Computed values

Q: What does PBEsol give for PdGe (space group P213) (on the lattice of NiGe)?
A: The lowest Γ-point phonon frequency excluding acoustic modes (imaginary reported as negative) is 86.28 cm-1.

Q: What does AM05 give for SnAlNaTe2Se2 (space group C2, No. 5)?
A: The volume per atom is 33 Å³/atom.

Task: estimate the GW (G₀W₀@HSE06) result for PbLaSbO6 (space group P312, No. 149) (at a pressure of 10 GPa).
Answer: calculated energy gap 4.7 eV

Q: What does r²SCAN give for lithium iridium telluride (LiIrTe2) (space group P-3m1, No. 164)?
A: The lowest Γ-point phonon frequency excluding acoustic modes (imaginary reported as negative) is 146.8 cm-1.

In the lab, HfTiO4 (orthorhombic alpha-PbO2 type, disordered, Pbcn) shows a formation enthalpy of -2034 kJ/mol, or -3.513 eV/atom (powder, 298 K, oxide-melt solution calorimetry with tabulated oxide enthalpies).
Q: What does BLYP give for HfTiO4 (space group P-421m)?
A: The formation energy per atom is -3.5 eV/atom.

Task: estimate the PBEsol result for the Mo-Ir compound MoIr7 (space group Fm-3m, No. 225).
Answer: Poisson's ratio from the Hill-averaged bulk and shear moduli 0.238, polycrystalline longitudinal elastic wave velocity vl 5.739 km/s, isotropic aggregate VS 3.363 km/s and Debye temperature derived from elastic moduli 459.1 K

Task: estimate the vdW-DF3-opt2 result for Cu3AsSe4 (space group P-43m, No. 215) (at a pressure of 0.5 GPa).
Answer: mean density of states in a window of roughly ±0.2 eV centred on EF 0.445 states/eV per atom

Task: estimate the PBEsol result for Ti4GaSi (space group I422).
Answer: bulk resistivity at room temperature 39 μΩ·cm

Task: estimate the MS2 result for RbAuSe (space group Cmcm).
Answer: conduction-band effective mass 0.38 m_0

Q: What does HSE12s give for SiPb (space group Ibam) (on the lattice of SiSn)?
A: The calculated energy gap is 0.0 eV.

Task: estimate the HSE12s result for hafnium manganese germanide (HfMnGe) (space group P-62m, No. 189).
Answer: calculated energy gap 0.0 eV

Task: estimate the SOGGA11 result for ordered Cd0.2Hg0.8S0.2Te0.8 (space group Imm2, No. 44).
Answer: calculated energy gap 0.3 eV

In experiments on unstrained ZnS (cubic, F-43m), the thermal conductivity is 26.6 W/(m K) (single crystal, 298 K). In experiments on unstrained ZnS (phase not stated), the thermal conductivity is 27 W/(m K) (grade ZnS(m)). In experiments on unstrained ZnS (wurtzite, P63mc), the thermal conductivity is 27 W/(m K) (in the basal plane).
Task: estimate the r²SCAN result for wurtzite ZnS (space group P63mc, No. 186) (+1.5% axial strain in the [1-100] direction).
Answer: Tr(κL)/3 at 300 K 32.42 W/m·K, phonon thermal conductivity κph in the plane normal to c at 300 K 32.46 W/m·K, c-axis κ_lat at 300 K 32.35 W/m·K and lattice thermal conductivity (κxx + κyy + κzz)/3 at 300 K with one isotope per element 35.53 W/m·K

Task: estimate the HSE06 result for kotulskite (PdTe) (under uniaxial strain of +2.4% in the [1-100] direction, other dimensions fixed).
Answer: lowest Γ-point phonon frequency excluding acoustic modes (imaginary reported as negative) 62.43 cm-1

Task: estimate the HSE06 result for BaInAs (space group P3m1) (remark: doubtful: it includes the strain energy of another functional's geometry).
Answer: formation energy per atom -0.8 eV/atom

Task: estimate the HSE06 result for ordered CaS0.8Se0.2 (space group I4/mmm, No. 139).
Answer: calculated smallest direct gap 3.333 eV